[r2SCAN] Mo2HfC2Si (space group P3m1), using the HfTa2C2Si cell parameters: theoretical Eg = 0.00 eV
[r2SCAN] VCl3 (space group R-3), +1.5% biaxial strain in (0001), no Poisson relaxation (remark: not the ground state): net spin moment = 0.00 Bohr magnetons per atom
[PET-MAD-S 1.6 (machine-learned potential)] In2GaSb3 (space group Imm2) (remark: without LO-TO splitting): highest-frequency Γ mode without LO–TO splitting = 202 cm-1
[rigid-ion Morse (force field)] ZrSnCa2O6 (space group Fm-3m), at p = 20 GPa (remark: without LO-TO splitting): highest-frequency Γ mode without LO–TO splitting = 1159 cm-1
[PBE] ScN (space group P6_3mc), using the InN cell parameters: modulus of rigidity (Hill average) = 51.19 GPa, Young's modulus (Voigt–Reuss–Hill average) = 129.4 GPa, elastic stiffness constant C11 = 172.1 GPa, elastic stiffness constant C12 = 68.82 GPa, elastic stiffness constant C13 = 58.11 GPa
[PBE+D3(BJ)] Sb4S2TeSeI4 (space group Pm): minimum distance from S to its nearest neighbors = 2.498 Å, maximum distance from S to its first-shell neighbors = 2.709 Å
[LDA] YSeH (space group P-6m2), -1.2% uniaxial strain along [11-20]: ΔE vs. the undeformed cell = 1.285 meV atom⁻¹, uniaxial stress (tension positive) = -2.148 GPa
[rev-vdW-DF2] Sb (space group R-3m): atomic volume = 29.7 Å³ per atom [experiment: Sb (Pm-3m): volume = 31.55 Å³/atom (diffraction)]
[r2SCAN+rVV10] ScOH (space group Fddd): theoretical min. direct gap = 2.553 eV
[PBEsol] CaGe2 (space group P6_3mc), biaxially strained by +1% in the (0001) plane: relative change in the (0001) interplanar spacing = -0.741 %
[WC] Na3Sb (space group Pmm2) (remark: doubtful): DOS near EF (about ±0.2 eV) = 0.234 states/eV per atom, avg. Fermi velocity vF = 6.480 10⁵ m/s
[SevenNet-l3i5 (machine-learned potential)] ordered Mg0.4Zn0.6O (space group R3m): bulk elastic modulus = 125 GPa